Simulation summary

According to PBEsol, MgPbF6 in Fm-3m has a volume of 16.7 Å³ per atom. As measured, MgPbF6 (R-3) has a volume of 13.88 Å³/atom (diffraction).
According to PET-OMat-S (machine-learned potential), BePb4SSe4 in R3m, no. 160 has a volume of 32.8 Å³ per atom.
According to MACE-MPA-0 (machine-learned potential), TiCr5 in C2/m (-2.4% biaxial strain in the (010) plane) has a volume of 12.1 Å³ per atom.
According to LDA, GaB2P3 in P3m1, no. 156 (biaxially strained by +1.6% in the (0001) plane) has a volume of 14.4 Å³ per atom.
At the PET-OMat-S+D3(BJ) (machine-learned potential) level, Zn4Sn3GeN8 in P1 (at 10 GPa) shows a volume of 12.3 Å³ per atom.
At the r²SCAN level, Na2Ag2ThS4 in C2/m shows a volume of 23.2 Å³ per atom.
At the N12 level, TiAu4Al3 in P4/mmm, no. 123 shows a volume of 16.2 Å³ per atom.
At the SCAN+rVV10 level, Mo6PtRh in Pm-3, no. 200 shows a volume of 15.1 Å³ per atom.
At the LDA level, KIrSe2 in R-3m, no. 166 shows a volume of 21.7 Å³ per atom.
At the PBEsol level, Ba2AuAs in Fm-3m, no. 225 shows a volume of 30.3 Å³ per atom.
At the PBEsol level, K2AgSbO4 in I-4, no. 82 (biaxially strained by -2% in the (001) plane) shows a volume of 18.0 Å³ per atom.
According to PET-OMAD-S (machine-learned potential), CsKLi2Sn2S4 in Cm has a volume of 26.9 Å³ per atom.